compound, symmetry, system, method, remark, result, expt.
Cs2ClBr, P4/mmm, +3% biaxial strain in the (001) plane, PBEsol, -, lattice strain Δd/d0 of the (001) planes -1.260 %, -
rhombohedral Zn2Cd2MgS5, "R3m, #160", -, MACE-MPA-0 (machine-learned potential), -, modulus of rigidity (Hill average) 19.91 GPa; E_VRH 53.49 GPa; c11 89.22 GPa; c12 40.55 GPa; c13 36.49 GPa; c33 105.8 GPa, -
rhombohedral ordered In0.8Al0.2P, "R3m, #160", -2% biaxial strain in the (0001) plane, PET-OMat-S (machine-learned potential), -, V/N 24.5 A^3/atom, -
Be3In, P-6m2, -, PBEsol, -, V/N 13.2 A^3/atom, -
ZrHfN2Br2, -, "nanosheet, +3% uniaxial strain in its plane, at right angles to a shortest lattice vector", PBE, -, E_vac − E_CBM 4.34 eV, -
tetragonal zirconium oxide, -, -, LDA, -, V/N 10.7 A^3/atom, volume 11.16 Å³/atom (diffraction)
InGaNSb, P3m1, -, WC, -, average DOS within approximately ±0.2 eV of the Fermi level 0.276 states/eV per atom, -
A7 antimony, -, -1% biaxial strain in the (10-10) plane, r²SCAN, doubtful, average DOS within approximately ±0.2 eV of the Fermi level 0.056 states/eV per atom, -
trigonal Sr3SiSe, "P3m1, #156", at 1 GPa, PBE, doubtful, directionally averaged hole effective mass (harmonic mean) 0.474 m_0, -
orthorhombic disodium tellurate, "Fddd, #70", -, r²SCAN, doubtful: it includes the strain energy of another functional's geometry, formation energy -1.51 eV per atom, "Na2TeO4 (phase not stated): formation enthalpy -313 kcal/mol, or -1.94 eV/atom (298 K)"
1T-rhodium ditelluride, -, -2.4% biaxial strain in the (0001) plane, PBEsol, without LO-TO splitting, top zone-centre optical mode 202 1/cm, -
hexagonal Ni6GeO8, "P6_3mc, #186", -, PBE+U, -, formation energy -0.94 eV per atom, -
CrAl3, Pm-3m, -, PBE, without LO-TO splitting, top zone-centre optical mode 353 1/cm, -
hexagonal lanthanum aluminum germanide, "P-6m2, #187", -, PBEsol, -, average electron speed at the Fermi level 3.654 10⁵ m/s, -
trigonal Ga3P2Sb, "P3m1, #156", -, SevenNet-0 (machine-learned potential), -, V/N 23.3 A^3/atom, -
hexagonal lithium scandate, "P6_3/mmc, #194", -, r²SCAN, -, average electron effective mass 0.60 m_0, -